| Compound | Symmetry | Case | Functional | Remark | Result | experimental value |
|---|---|---|---|---|---|---|
| Li4Ba3Bi4 | C2/m | Ge substituting for Bi (6-fold site), 1 in 12 | PBEsol | - | density of states within about 0.4 eV of the Fermi level 0.278 states/eV per atom | - |
| Mn2Fe9Co | P-6m2 | - | r2SCAN | not the ground state | density of states within about 0.4 eV of the Fermi level 0.965 states/eV per atom; spin polarisation near the Fermi level -69.89 %; largest spin moment on one atom 3.611 μB | - |
| rhombohedral KBS<sub>2</sub>(10-11) surface | No. 167 | t<sub>film</sub> = 10.7 Å | BEEF-vdW | doubtful: it includes the strain energy of another functional's geometry | surface energy 0.25 J/m2 | - |
| tetragonal ZrS | No. 129 | point defect Bi<sub>Zr</sub>, 1-in-16 replacement | LDA | doubtful: it includes the strain energy of another functional's geometry | substitution energy 4.02 eV | - |
| rhombohedral Ti<sub>2</sub>NAs(11-20) surface | No. 160 | t<sub>film</sub> = 9.4 Å | r²SCAN+D3(BJ) | - | work function 4.20 eV | - |
| cubic Mg<sub>2</sub>C(110) surface | No. 225 | t<sub>film</sub> = 7.7 Å | r2SCAN | - | theoretical smallest direct gap 0.538 eV | - |
| monoclinic wolframite-type CuWO<sub>4</sub> | No. 13 | - | HSEsol | not the ground state | theoretical band gap 2.98 eV | CuWO4 (P-1): band gap 2.3 eV |
| trigonal Hg<sub>2</sub>ZnTe<sub>3</sub>(11-20) surface | No. 156 | t<sub>film</sub> = 9.0 Å | HSE12s | doubtful: it includes the strain energy of another functional's geometry | surface energy 0.16 J/m2 | - |
| SrRuNiO6 | P312 | (11-20) surface, 5.0 Å film | PBEsol | - | electron affinity 5.80 eV | - |
| SnPtSe4 | P-3m1 | neutral Pt-on-Se antisite (next to 3 Sn), 24-atom cell | optB88-vdW | - | density of states within about 0.4 eV of the Fermi level 0.186 states/eV per atom | - |
| TaNbW2 | Fm-3m | neutral Ta vacancy, 32-atom cell | BEEF-vdW | - | density of states within about 0.4 eV of the Fermi level 0.765 states/eV per atom | - |
| cubic TiOsRuSi | No. 216 | - | SCAN | - | energy of mixing from TiRu2Si and TiOs2Si in the Fm-3m structure -6.167 meV/atom | - |
| monoclinic OsSbTe(110) surface | No. 14 | t<sub>film</sub> = 8.9 Å | r2SCAN | - | work function 4.70 eV | - |
| hexagonal Co | No. 191 | - | HSE06 | doubtful: the run may have ended in a false, metastable or unconverged electronic or spin state | net magnetic moment 1.97 μB/atom | Co (phase not stated): saturation moment per atom 1.72 μB (at absolute zero) |
| PuRh3 | Pm-3m | - | MACE-MPA-0 (machine-learned potential) | - | volume 16.5 Å³/atom | volume 16.11 Å³/atom (diffraction) |
| trigonal RbMgCrBr<sub>6</sub>(11-20) surface | No. 149 | t<sub>film</sub> = 10.0 Å | r2SCAN | - | electron affinity 5.50 eV | - |